Compound & Symmetry & Case & Functional & Calculated E$_g$ (direct) [eV] & expt. \\
\hline
ZnCdS$_2$ & P3m1 & - & HSE06@PBE & 2.348 & - \\
caesium cadmium bromide (10$\bar{1}$0) surface & P6$_3$/mmc & film thickness 13.2 Å & HSE06@PBE & 4.170 & bulk CsCdBr3 (P63/mmc): optical gap = 4.1 eV (experimental value quoted from earlier work) \\
ZnMgO$_2$ & R$\bar{3}$m & - & PBE+D3 & 2.263 & ZnMgO2 (alloy, P63mc): band gap = 4.5 eV (film) \\
BaCa2Sb2 & P-3m1 & (11-20) surface, 7.6 Å film & LDA & 0.917 & - \\
AlInAsSb (11$\bar{2}$0) surface & R3m & film thickness 4.3 Å & HSEsol & 2.269 & - \\
rhombohedral indium sesquioxide (0001) surface & - & film thickness 14.8 Å & PBE0@PBE & 3.167 & bulk In2O3 (cubic bixbyite, Ia-3): band gap = 2.7 eV (single crystal, photoemission) \\
GaAlO3 & R-3 & - & PBE0@PBE & 6.331 & GaAlO3 (alloy, R-3c): band gap = 6.45 eV (film, XPS energy-loss onset) \\
chalcopyrite AgAlSe2 & I-42d & (110) surface, 10.7 Å film & PBE & 1.707 & bulk AgAlSe2 (I-42d): band gap = 2.55 eV \\